Calculated properties

r2SCAN+rVV10 run on Mn2Al3Si3O11(OH)3 (P21/m) finished: bulk modulus K = 150 GPa
MS2 run on zinc-blende BAs finished: C33 = 300 GPa, C44 = 165 GPa, C66 = 165 GPa [experiment: C44 149 GPa (cubic, single crystal, 298 K)]
G₀W₀@HSE06 run on TaTl₃S₄ (I4̄3m), r2SCAN+rVV10 optimized structure finished: computed minimum direct band gap = 3.79 eV [experiment: optical gap 2.6 eV (optical transmittance edge)]
r2SCAN run on C15 HfZn2 (Fd-3m) finished: longitudinal sound velocity = 4.60 km s⁻¹, transverse sound speed c_T = 2.69 km s⁻¹, θ_Debye = 352 K [experiment: Debye temperature 289 K (cubic Laves phase, MgCu2 type, polycrystal, calorimetric, at 0 K, zero field)]
HSE06+D3 run on wurtzite InN (P63mc) finished: electronic part of the relative permittivity (ε_el) = 6.94 [experiment: electronic permittivity 8.4]
LAK run on Bi2ZnB2O7 (Pba2) finished: mean atomic volume = 12.6 Å³/atom [experiment: volume 12.13 Å³/atom (293 K, diffraction)]
HSE06+D3 run on NaSb (P2₁/c) finished: lattice parameter a = 6.567 angstrom, b-axis length = 6.152 angstrom, cell length c = 12.001 angstrom, unit-cell angle β = 117.47 ° [experiment: a = 6.8, b = 6.34, c = 12.48 Å (experimental cell quoted from Crystal Structures 1, on the paper's own axes)]
r2SCANh run on monoclinic Cu₂GeS₃ finished: computed bandgap energy = 1.17 eV [experiment: band gap 1.59 eV (exciton photoluminescence)]
vdW-DF2 run on fluorite-type SrCl2 (Fm-3m) finished: G (polycrystalline average) = 13.3 GPa, E_iso = 35.4 GPa, isotropic Poisson's ratio = 0.333, C11 = 68.9 GPa, C12 = 18.7 GPa, C13 = 18.7 GPa [experiment: shear modulus 14.41 GPa (fluorite, single crystal, 298 K, isotropic Hill average from single-crystal elastic constants, Brillouin scattering), Poisson's ratio 0.327 (fluorite, single crystal, 298 K, isotropic Hill average from single-crystal elastic constants, Brillouin scattering), C11 68 GPa (fluorite, single crystal, 300 K, ultrasonic), C12 16.4 GPa (195 K, ultrasonic pulse echo)]
HSE06+D3 run on Lu5Sn3 (P63/mcm) finished: mean atomic volume = 25.2 Å³/atom
vdW-DF2 run on VHoO₄ (I4₁/amd) finished: bulk modulus K = 128 GPa [experiment: bulk modulus 143 GPa (powder, high-pressure X-ray diffraction in argon)]
r2SCAN run on perovskite KZnF3 (Pm-3m) finished: G (polycrystalline average) = 41.0 GPa, E_iso = 106 GPa, isotropic Poisson's ratio = 0.291, C11 = 148 GPa, C12 = 52.9 GPa, C13 = 52.9 GPa [experiment: shear modulus 39.2 GPa (cubic perovskite, 295 K, Hill average of measured single-crystal elastic constants, ultrasonic pulse), Poisson's ratio 0.289 (cubic perovskite, 295 K, Hill average of measured single-crystal elastic constants, ultrasonic pulse), C11 134.5 GPa, C12 52.7 GPa]
HSE06+D3 run on Bi₂Sr₂O₅ (Pnma) finished: computed minimum direct band gap = 3.28 eV
RPBE run on NbTbBa₂O₆ (I4/m) finished: lattice parameter a = 6.066 angstrom, cell length c = 8.641 angstrom [experiment: a = 5.984, c = 8.482 Å (diffraction)]
LDA run on Re3B (Cmcm) finished: mean atomic volume = 12.0 Å³/atom [experiment: volume 12.21 Å³/atom (diffraction)]
PBEsol run on B2 AlNi (Pm3̄m) finished: formation enthalpy = -0.68 eV atom⁻¹ [experiment: formation enthalpy -120 kJ/mol (thermochemical measurement)]
r2SCAN with independent particles and HSE06's gap, where absorption reaches 1 per μm run on SrMgF4 (P21), on the r2SCAN structure finished: computed E_g^opt = 9.32 eV
HSE06+D3 run on Ba2BiInSe5 (Cmc21) finished: mean atomic volume = 29.0 Å³/atom [experiment: volume 30.29 Å³/atom (293 K, diffraction)]
r2SCAN run on zinc-blende BeS finished: formation enthalpy = -1.23 eV atom⁻¹ [experiment: formation enthalpy -56.1 kcal/mol (sphalerite, powder)]
r2SCAN run on Rh₂Si (Pnma) finished: lattice parameter a = 5.455 angstrom, b-axis length = 3.922 angstrom, cell length c = 7.364 angstrom [experiment: a = 5.41, b = 3.93, c = 7.38 Å (X-ray diffraction, on the paper's own axes)]
PBE run on Bi₂O₂Se (I4/mmm) finished: mean atomic volume = 19.1 Å³/atom [experiment: volume 18.49 Å³/atom (diffraction)]
PBEsol run on calcite-type VBO₃ finished: lattice parameter a = 4.596 angstrom, cell length c = 14.384 angstrom [experiment: a = 4.573, c = 14.32 Å (diffraction)]
r2SCAN-L run on D8m Cr₅Si₃ (remark: in its own antiferromagnetic order) finished: net magnetization = 0.00 μB per atom
G₀W₀@r2SCAN run on scheelite-type PbWO4 (I41/a), on the r2SCAN structure finished: computed bandgap energy = 5.09 eV [experiment: optical gap 4.3 eV (exciton peak from polarized reflectivity)]
MS2 run on wurtzite CdS (P6₃mc) finished: formation enthalpy = -0.64 eV atom⁻¹ [experiment: formation enthalpy -161.9 kJ/mol (hexagonal)]
B3LYP run on W₂Na₂O₇ (Cmce) finished: formation enthalpy = -2.38 eV atom⁻¹ [experiment: formation enthalpy -2401 kJ/mol, or -2.262 eV/atom]
QSGW with the vertex run on rock-salt RbF (Fm-3m), on the r2SCAN structure finished: computed bandgap energy = 10.87 eV [experiment: band gap 10.3 eV (rock salt, mostly low-temperature values)]
BLYP run on PbB₄O₇ (Pmn2₁) finished: computed minimum direct band gap = 4.79 eV
HSE06, corrected for spin-orbit coupling run on rock-salt EuTe finished: formation enthalpy = -1.92 eV atom⁻¹ [experiment: formation enthalpy -389.9 kJ/mol (rock-salt, 298 K)]
AM05 run on empressite (AgTe) finished: formation enthalpy = -0.02 eV atom⁻¹
r2SCAN run on Pt2Al3 (P-3m1) finished: formation enthalpy = -1.08 eV atom⁻¹ [experiment: formation enthalpy -475 kJ/mol, or -0.9846 eV/atom (quoted from the de Boer and Pretorius compilations)]
LAK run on Na2IrO3 (C2/m) finished: mean atomic volume = 11.3 Å³/atom